Crystal  Symmetry  Case  Method  Result  observed
Al2NiRh  P4/mmm  +1.2% uniaxial strain along [001]  WC  density of states within about 0.2 eV of the Fermi energy 0.428 states/eV per atom; ⟨vF⟩ 4.635 10⁵ m/s  -
MoWGeSi3  Amm2  -  PET-OMat-S (machine-learned potential)  volume 14.0 Å3/atom  -
ordered Al0.5In0.5  P4/mmm  -  GGA-PBE  volume 22.2 Å3/atom  -
GaTlSeTe  P-3m1  -  LDA (VWN)  density of states within about 0.2 eV of the Fermi energy 0.142 states/eV per atom  -
2H-MoS2  P63/mmc  at 0.5 GPa  HSE06@PBE  computed energy gap 1.34 eV  -
rhombohedral FeBiO3  R3c  at 5 GPa  PET-OMat-S (machine-learned potential)  volume 12.4 Å3/atom  FeBiO3 (R3c) at ambient pressure: volume 12.47 Å³/atom (295 K, diffraction)
Zn3S2Te  I-4m2  -  WC  Hill shear modulus 25.07 GPa; Hill-averaged Young's modulus 66.68 GPa; single-crystal elastic constant C11 109.2 GPa; single-crystal elastic constant C12 34.65 GPa; single-crystal elastic constant C13 54.21 GPa  -
CuCoFe2  I4/mmm  -  EAM (force field)  volume 11.7 Å3/atom  -
Sb2S3  -  sheet, -1.6% uniaxial strain along a shortest lattice vector  SCAN  computed energy gap 0.89 eV  -
AlIn6P3Sb4  R3m  -  PET-OMat-S (machine-learned potential)  formation energy per atom -0.12 eV atom⁻¹  -
HfSi3C2Ge2  Cmm2  -  GGA-PBE  volume 16.5 Å3/atom  -
GaInO3  Cm  -  LDA  volume 11.6 Å3/atom  GaInO3 (P63/mmc): volume 11.42 Å³/atom (diffraction)
α-B  R-3m  +0.75% uniaxial strain along [1-100]  GGA-PBEsol  computed minimum vertical band gap 1.718 eV  B (amorphous): smallest direct gap 1.38 eV (film, from spectral dependence of imaginary permittivity, optical constants)
Mo2WZrS8  Pmm2  -2% uniaxial strain along [100]  PBE+D3(BJ)  volume 17.9 Å3/atom  -
PdNi7  Pmmm  -  LDA  density of states within about 0.2 eV of the Fermi energy 1.783 states/eV per atom; electron spin polarization in an energy window around EF -78.56 %; maximum atom-resolved spin moment 0.680 Bohr magnetons  -
Co4ZnMgO8  F-43m  -  GGA-PBEsol  harmonic average of the effective mass of holes over crystal directions 3.070 m₀  -